With PET-OMat-S (machine-learned potential), we obtain for SrBa₂I₆ (space group P6̄2m, #189) (+1.6% strain along [112̄0], no Poisson relaxation) an energy relative to the unstrained cell of 1.027 meV/atom and a uniaxial stress, positive in tension of 0.477 GPa. Calculations on Ta2CrCu (space group P4/mmm) with PBEsol yield a volume of 14.5 Å³/atom. Calculations on PtHf₂S₆ (space group C2/m, #12) (at p = 6 GPa) with optB88-vdW (remark: doubtful) yield a hole mass (harmonic mean over directions) of 0.868 m_e. Calculations on Al4PAsSb2 (space group Cm) with RS-DDH yield a computed band gap of 1.42 eV. Calculations on C₄H₈N₂O₄ (space group C2/m, #12) with PBEsol+D3(BJ) yield a computed band gap of 2.93 eV. Calculations on Au₃Li₂Ce (space group P4/mmm, #123) with SevenNet-l3i5 (machine-learned potential) (remark: without LO-TO splitting) yield a top optical phonon of 346 cm-1. With MACE-MPA-0 (machine-learned potential), we obtain for GaSc₃O (space group Pm3̄m, #221) (remark: without LO-TO splitting) a top optical phonon of 433 cm-1. With HSE06, we obtain for BaCaCdSb2 (space group Cmc21) (+3% uniaxial strain along [100]) a longest distance from Ca to its first shell of neighbours of 3.454 Å and a mean transverse strain of -0.913 %. Calculations on MnLaNP (space group P4/nmm, #129) (under biaxial strain of +1.5% in the (001) plane) with PBEsol yield a density of states within about 0.2 eV of the Fermi level of 0.548 states/eV per atom, a spin polarisation near the Fermi level of -21.98 %, a largest spin moment on one atom of 1.208 μB, a magnetocrystalline anisotropy (positive for an easy axis) of 0.082 meV/atom, a magnetocrystalline anisotropy per volume (positive for an easy axis) of 0.890 MJ/m³ and an orbital moment of the most magnetic element of 0.010 μB. With EAM (force field), we obtain for FeCo3Au3 (space group Cm) (remark: without LO-TO splitting) a top optical phonon of 233 cm-1. Calculations on IrCo₅Ti₆ (space group Immm, #71) with HSE06 yield a volume of 13.9 Å³/atom. Calculations on CuSmGe (space group P4/nmm, #129) with PET-OMat-S (machine-learned potential) (remark: not the ground state) yield a volume of 20.1 Å³/atom. With HSE06, we obtain for BiSnIn (space group P4̄3m, #215) a computed band gap of 0.00 eV. Calculations on Sn₃In₃SrBa₂H₃ (space group R3, #146) with r2SCAN yield an onset of strong absorption (10 per μm) of 1.461 eV, a reflectance at 589 nm of 49.49 %, a refractive index at 589 nm of 4.966, an extinction coefficient at 589 nm of 1.933, a refractive index at 193 nm of 0.725 and an extinction coefficient at 193 nm of 1.782. With BEEF-vdW, we obtain for SnNiPt₅Si₂ (space group I4̄m2, #119) (at the lattice parameters of Pt₅NiGeSi₂) a density of states within about 0.2 eV of the Fermi level of 0.339 states/eV per atom. Calculations on RbGdTe2 (space group R-3m) with r2SCAN yield an elastic Debye temperature of 177.7 K. Calculations on GdF₃ (space group P6₃/m, #176) with r2SCAN yield a shear modulus (Hill average) of 33.47 GPa, a Young's modulus (Hill average) of 86.58 GPa, an elastic constant C11 of 89.48 GPa, an elastic constant C12 of 51.84 GPa, an elastic constant C13 of 47.97 GPa and an elastic constant C33 of 176.9 GPa. Calculations on AlCoF₆ (space group R3̄, #148) with optB88-vdW yield a net moment of 0.50 μB/atom. Calculations on In₂NiO₄ (space group Fd3̄m, #227) (FM spin arrangement) with r2SCAN yield a lattice constant a of 8.919 Å, a density of 6.596 g/cm³ and a mean distance to the nearest neighbour of 2.056 Å. Calculations on LaNa3S3 (space group R-3) with PET-OMAD-S (machine-learned potential) yield a bulk modulus of 35 GPa. Calculations on ordered Cd₀.₂Hg₀.₆Mg₀.₂Te (space group R3m, #160) (at p = 3 GPa) with HSE06 yield a lattice constant a of 4.536 Å, a lattice constant c of 55.27 Å, a density of 6.963 g/cm³, a mean distance to the nearest neighbour of 2.767 Å, a shortest distance from Hg to its first shell of neighbours of 2.779 Å and a longest distance from Hg to its first shell of neighbours of 2.788 Å. With r2SCAN+D3(BJ), we obtain for C3H6N8O (space group P21/c) (at 2 GPa) a volume of 8.6 Å³/atom. As measured, C3H6N8O (P21/c) at ambient pressure has a volume of 9.62 Å³/atom (116 K, diffraction). Calculations on C10H10O2S2 (space group C2/c) (+1.5% biaxial strain in the (010) plane) with HSE06+D3 yield a lattice constant a of 22.64 Å, a lattice constant b of 5.239 Å, a lattice constant c of 9.279 Å, a density of 1.462 g/cm³, a mean distance to the nearest neighbour of 1.180 Å and a shortest distance from O to its first shell of neighbours of 1.354 Å. In the lab, C10H10O2S2 (C2/c) shows a = 22.175, b = 5.392, c = 9.083 Å (single crystal, 153 K, single-crystal X-ray diffraction, on the paper's own axes). With r2SCAN+D3(BJ), we obtain for AuF₂ (space group Cmce, #64) a lattice constant a of 5.948 Å, a lattice constant b of 5.888 Å, a lattice constant c of 5.201 Å, a density of 8.566 g/cm³ and a mean distance to the nearest neighbour of 2.088 Å.